First-principles data

Q: What does PET-OMAD-S+D3(BJ) (machine-learned potential) give for CaZnSiGeN4 (space group I-4)?
A: The atomic volume is 11.6 Å3/atom.

Task: estimate the PET-OMat-S (machine-learned potential) result for Co6NbSi4 (space group P-6m2).
Answer: atomic volume 11.7 Å3/atom

Task: estimate the PBEsol result for Nb2W5 (space group R-3m) (-2% biaxial strain in the (11-20) plane).
Answer: atomic volume 15.8 Å3/atom

Task: estimate the PBEsol result for Hf3Si3N8 (space group R3) (+4.5% biaxial strain in the (0001) plane).
Answer: atomic volume 12.3 Å3/atom

Task: estimate the PET-OMat-S (machine-learned potential) result for GaAl3B2N6 (space group P3m1) (at 10 GPa).
Answer: atomic volume 8.9 Å3/atom

Q: What does MS2 give for MgZrTe2 (space group P6_3/mmc, hexagonal) (pressurized to 2 GPa)?
A: The atomic volume is 24.1 Å3/atom.

Task: estimate the r2SCAN+D3(BJ)-ATM result for Lu2SiSe (space group R-3m, rhombohedral).
Answer: atomic volume 22.7 Å3/atom

Task: estimate the r2SCAN result for LaMnAl4 (space group Pmma, orthorhombic).
Answer: atomic volume 18.8 Å3/atom

Q: What does PBEsol give for Rh7Sn3 (space group C2/m, monoclinic) (uniaxially strained by +3% along [010])?
A: The atomic volume is 15.5 Å3/atom.

Task: estimate the PBEsol result for CsCl-type RhTi.
Answer: atomic volume 14.6 Å3/atom
In experiments on RhTi (P4/mmm), the volume is 14.60 Å³/atom (diffraction).

Q: What does PBEsol give for Sr3Fe2CuO8 (space group Pmmm, orthorhombic)?
A: The atomic volume is 11.7 Å3/atom.

Task: estimate the r2SCAN result for Ag3SF2 (space group Immm).
Answer: atomic volume 15.9 Å3/atom

Task: estimate the PBEsol result for Ta2Ir5Co (space group Amm2, orthorhombic).
Answer: atomic volume 14.2 Å3/atom

Q: What does LDA give for HgCd2S2Se (space group P3m1, trigonal)?
A: The atomic volume is 25.1 Å3/atom.

Q: What does r2SCAN+rVV10 give for PtSSe (space group P6_3mc, hexagonal)?
A: The atomic volume is 20.6 Å3/atom.

Q: What does MACE-MPA-0 (machine-learned potential) give for Mg3Zn2Se2Te3 (space group Imm2, orthorhombic)?
A: The atomic volume is 29.8 Å3/atom.

Task: estimate the HSE06 result for CaIrO3-type Al2O3 (space group Cmcm) (at 4.5 GPa).
Answer: atomic volume 8.0 Å3/atom
In experiments on Al2O3 (R-3c) at ambient pressure, the volume is 8.50 Å³/atom (diffraction).

Q: What does HSE12s give for Ga2Al2NSb3 (space group Cm, monoclinic)?
A: The atomic volume is 23.0 Å3/atom.

Q: What does MACE-MPA-0 (machine-learned potential) give for Nb3TiO8 (space group Pmmm, orthorhombic)?
A: The atomic volume is 11.9 Å3/atom.

Q: What does r2SCAN give for PdSn3 (space group Cmce, orthorhombic) (-1% isotropic strain within the (001) plane)?
A: The atomic volume is 22.7 Å3/atom.
In experiments on unstrained PdSn3 (Cmce), the volume is 22.60 Å³/atom (diffraction).

Task: estimate the Stillinger-Weber (force field) result for CdHg4SeTe4 (space group Imm2).
Answer: atomic volume 32.6 Å3/atom

Task: estimate the r2SCAN result for In3Al2As2Sb3 (space group Cm, monoclinic) (+1% isotropic strain within the (001) plane).
Answer: atomic volume 30.3 Å3/atom

Task: estimate the MACE-MPA-0 (machine-learned potential) result for V2Co4PtGeSi4 (space group I4mm, tetragonal).
Answer: atomic volume 11.8 Å3/atom

Q: What does r2SCAN give for UCoGa (space group P-62m, hexagonal) (remark: doubtful)?
A: The atomic volume is 16.6 Å3/atom.

Task: estimate the SG4 result for Ta3V2CN4 (space group P3m1, trigonal).
Answer: atomic volume 9.9 Å3/atom

Q: What does rev-vdW-DF2 give for digallium tetrabromide (GaBr2) (space group C2/m, monoclinic) (pressurized to 3 GPa)?
A: The atomic volume is 27.8 Å3/atom.

Task: estimate the PBEsol result for Ge6Se5Te (space group C2/m, monoclinic) (pressurized to 0.5 GPa).
Answer: atomic volume 22.0 Å3/atom

Q: What does LDA give for CeAu2Si2 (space group I4/mmm)?
A: The atomic volume is 18.2 Å3/atom.
Experiment gives CeAu2Si2 (I4/mmm) a volume of 19.16 Å³/atom (diffraction).

Q: What does PBEsol give for Cu6InSn (space group P-6m2, hexagonal) (-0.75% isotropic strain within the (0001) plane)?
A: The atomic volume is 13.7 Å3/atom.

Task: estimate the PBEsol result for MgCd2Zn3S6 (space group P3m1, trigonal).
Answer: atomic volume 21.5 Å3/atom

Q: What does r2SCAN give for Zr3Au2 (space group I4/mmm, tetragonal)?
A: The atomic volume is 20.6 Å3/atom.

Q: What does r2SCAN give for Ti2Fe3Al (space group P4/mmm, tetragonal) (uniaxially strained by +3% along [001])?
A: The atomic volume is 12.5 Å3/atom.